Calculated properties

Calculations on ZnSc$_{2}$O$_{4}$ in R3m with r²SCANh yield a calculated largest energy gap near the Fermi level of 5.003 eV and a calculated gap between the highest occupied and lowest unoccupied levels of 5.003 eV.
Calculations on the (11-20) surface of CuInSn in R-3m (4.5 Å film) with MS0 yield a calculated energy band gap of 0.00 eV.
With PET-OMat-S+D3(BJ) (machine-learned potential), we obtain for Pt substituting for Re in ReSTe in I-4m2 (1 in 8) a ΔE$_{sub}$ of 1.71 eV.
Calculations on a neutral vanadium antisite on the tantalum site in VTaSi in P$\bar{6}$2m (supercell of 27 atoms) with WC yield a DOS near E$_{F}$ (about ±0.4 eV) of 0.758 states/eV per atom, a degree of spin polarisation around E$_{F}$ of -16.89 %, a total spin moment m$_{s}$ of the cell of 8.57 Bohr magnetons and a maximum local spin moment of 0.975 Bohr magnetons.
Calculations on $\mathrm{Mn_{Cr}}$ in Cr$_{2}$Ta in Fd$\bar{3}$m (1/16 substitution) with DFT-LDA yield a DOS near E$_{F}$ (about ±0.4 eV) of 1.144 states/eV per atom.
With DFT-LDA, we obtain for Sn$_{2}$GaAg in P4/mmm a DOS near E$_{F}$ (about ±0.4 eV) of 0.387 states/eV per atom.
Calculations on $\mathrm{Y_{Sn}}$ in ordered chalcopyrite zinc tin diphosphide (1/8 substitution) with DFT (PBEsol) yield a calculated largest energy gap near the Fermi level of 0.880 eV and a calculated gap between the highest occupied and lowest unoccupied levels of 0.000 eV. As measured, undoped ZnSnP2 (I-42d) has a band gap of 1.68 eV.
With DFT (r2SCAN), we obtain for the (0001) surface of VCo3 in P63/mmc (18.0 Å film) (remark: doubtful) a net magnetization of 0.52 Bohr magnetons per atom.
With DD-r²SCANH, we obtain for a Mn atom occupying an Y lattice site in Y<sub>2</sub>C<sub>3</sub>N<sub>6</sub> in C2/m (25% Mn-doped) a calculated largest energy gap near the Fermi level of 2.119 eV, a calculated gap between the highest occupied and lowest unoccupied levels of 1.172 eV, a total spin moment m$_{s}$ of the cell of 4 Bohr magnetons and a maximum local spin moment of 3.867 Bohr magnetons.
Calculations on Cu$_{6}$NiPt$_{5}$(001) in Immm (d$_{slab}$ = 5.7 Å) with EAM (force field) yield a γ$_{surf}$ of 2.52 J m⁻².
With r²SCAN+rVV10, we obtain for tritin tetraoxide (Sn$_{3}$O$_{4}$) in P2$_{1}$/c an electron effective mass m* of 0.52 m₀.
Calculations on $\mathrm{C_{O}}$ (next to 2 Ni and 1 W) in wolframite nickel tungsten oxide (1/16 substitution) with HISS (remark: not the ground state) yield a calculated largest energy gap near the Fermi level of 2.320 eV, a calculated gap between the highest occupied and lowest unoccupied levels of 2.320 eV, a total spin moment m$_{s}$ of the cell of 8 Bohr magnetons and a maximum local spin moment of 1.787 Bohr magnetons. As measured, undoped NiWO4 (wolframite, P2/c) has a band gap of 2.97 eV.
Calculations on neutral $\mathrm{V_{Te}}$ (next to 1 Hf and 2 Ti) in a sheet of TiHf$_{2}$Se$_{2}$Te$_{4}$ (supercell of 27 atoms) with r²SCAN+SOC yield a DOS near E$_{F}$ (about ±0.4 eV) of 0.378 states/eV per atom.
Calculations on MgSbTe$_{2}$Br in C2/m with hybrid DFT (HSE06) yield a calculated energy band gap of 1.82 eV.
With DFT (r2SCAN), we obtain for neutral $\mathrm{V_{Se}}$ (site 1 of 3) in a sheet of Pt$_{3}$Hf$_{2}$S$_{7}$Se$_{3}$ (vs. pure elements, 30 atoms/cell) (remark: doubtful: it includes the strain energy of another functional's geometry) a formation energy of 2.90 eV.
With HLE17, we obtain for Sn$_{2}$SiTe$_{3}$S in Cm a harmonic average of the effective mass of holes over crystal directions of 0.319 m₀.
Calculations on Sn$_{2}$NbHf$_{6}$ in P31m with DFT (PBEsol) yield a DOS near E$_{F}$ (about ±0.4 eV) of 0.798 states/eV per atom.
With DFT (r2SCAN), we obtain for the (100) surface of CsRbOsO4 in I-4 (16.6 Å film) an ionization energy of 4.56 eV.
Calculations on the (110) surface of TiV2Ir in Ama2 (9.8 Å film) with vdW-DF-C09 yield a DOS near E$_{F}$ (about ±0.2 eV) of 1.183 states/eV per atom.
Calculations on PdTiSi in P$\bar{6}$2m with DFT (PBEsol) yield a stiffness matrix element C33 of 242.1 GPa, a stiffness matrix element C44 of 112.8 GPa, a Poisson's ratio from the Hill-averaged bulk and shear moduli of 0.291, a speed of sound (longitudinal, polycrystalline) of 6.554 km/s, a transverse elastic wave velocity in the polycrystal of 3.557 km/s and an elastic Debye temperature θ$_{D}$ of 484.5 K.
Calculations on a (101)-cut slab of AuMgBa (~12 Å thick, indexed on the ordered crystal's axes, outermost Au replaced by Cu) with DFT (r2SCAN) yield a calculated energy band gap of 0.00 eV.
Calculations on VTiO$_{4}$(110) in Pmc2$_{1}$ (d$_{slab}$ = 10.4 Å) with DFT (PBEsol) yield a γ$_{surf}$ of 0.44 J m⁻².
Calculations on $\mathrm{Ga_{Ge}}$ in PdGeS$_{3}$ in C2/m (1/6 substitution) with SevenNet-0 (machine-learned potential) (remark: doubtful: it includes the strain energy of another functional's geometry) yield a ΔE$_{sub}$ of -0.29 eV.
With BEEF-vdW, we obtain for the (100) surface of CaZnPtGe2 in I-4m2 (6.2 Å film) an electron work function of 4.14 eV.
With DFT-LDA, we obtain for a 2D sheet of InYSe$_{3}$ in P3m1 (1-layer) (remark: doubtful) an E$_{vac}$ − E$_{CBM}$ of 6.56 eV.
Calculations on In$_{6}$Pd$_{2}$Rh(0001) in P$\bar{3}$m1 (d$_{slab}$ = 10.8 Å) with DFT (r2SCAN) (remark: doubtful) yield a DOS near E$_{F}$ (about ±0.2 eV) of 0.470 states/eV per atom.
Calculations on neutral $\mathrm{Ag_{i}}$ in Zn$_{6}$Ag$_{6}$Sr in C2/m (supercell of 26 atoms) with optB86b-vdW yield a DOS near E$_{F}$ (about ±0.4 eV) of 0.313 states/eV per atom.
Calculations on Mo3WSb6 in Cm with DFT (PBEsol) yield a formation energy of 0.03 eV/atom.
With DFT (PBEsol), we obtain for neutral $\mathrm{V_{Ni}}$ in Al$_{3}$Ni$_{2}$La in P6/mmm (vs. pure elements, 54 atoms/cell) a formation energy of 1.36 eV.
With DFT (r2SCAN), we obtain for neutral $\mathrm{Li_{i}}$ in RhIrBaO$_{6}$ in P312 (vs. pure elements, 27 atoms/cell) a formation energy of -2.62 eV.
Calculations on the (010) surface of YbBr2 in Pnnm (13.5 Å film) with hybrid DFT (HSE06) (remark: 4f levels left out) yield a calculated direct gap E$_{g}$,dir of 5.673 eV.
With DFT (r2SCAN), we obtain for WNb$_{2}$CN$_{2}$(11$\bar{2}$0) in P$\bar{6}$m2 (d$_{slab}$ = 5.9 Å) an electron work function of 4.27 eV.